## alpha-FeP₄ (P2₁/c, no. 14)
DFT (r2SCAN) results
ΔE_f: -0.3 eV per atom

## AlAs
r²SCAN+D4 results
ΔE_f: -0.6 eV per atom
measured: formation enthalpy = -120 kJ/mol

## B2 YAu (Pm-3m)
r²SCAN, corrected for spin-orbit coupling results
ΔE_f: -0.9 eV per atom

## Ba₆Ge₂₅ (P4₁32, no. 213)
RPBE results
ΔE_f: -0.3 eV per atom

## beta-YF₃
revPBE results
ΔE_f: -4.0 eV per atom
measured: formation enthalpy = -1720.8 kJ/mol, or -4.4587 eV/atom

## α-SnS (Pnma, no. 62)
B3LYP results
ΔE_f: -0.5 eV per atom
measured: formation enthalpy = -100 kJ/mol (298 K)

## ilmenite TiNiO₃
PET-OMATPES (a learned potential that was trained on r²SCAN), at its own relaxed structure and not DFT's results
ΔE_f: -2.4 eV per atom
measured: formation enthalpy = -1202.4 kJ/mol (298 K)

## rock-salt CrN (Fm-3m)
DFT (r2SCAN) results
ΔE_f: -0.9 eV per atom
measured: formation enthalpy = -123.5 kJ/mol (fcc, 298 K)

## AgHf (P4/nmm, no. 129)
OFR2 results
ΔE_f: -0.1 eV per atom

## Sc₂ZnS₄ thiospinel
hybrid DFT (HSE06) results
ΔE_f: -1.8 eV per atom

## orthorhombic Ruddlesden–Popper Ni₃La₄O₁₀ (Cmce, no. 64)
rev-vdW-DF2 results
ΔE_f: -2.6 eV per atom

## hexagonal Pd₂Ge
optB88-vdW results
ΔE_f: -0.5 eV per atom

## Au₃Y (Pmmn, no. 59)
BLYP results
ΔE_f: -0.8 eV per atom

## LiI (Fm3̄m, no. 225)
AM05 results
ΔE_f: -1.2 eV per atom
measured: formation enthalpy = -270.3 kJ/mol (cubic, 298 K)

## D022 Al₃V (I4/mmm, no. 139)
revPBE+D3 results
ΔE_f: -0.3 eV per atom
measured: formation enthalpy = -111 kJ/mol (at 298 K, by calorimetry)

## 1T-HfTe2 (P-3m1)
r²SCAN0 results
ΔE_f: -1.1 eV per atom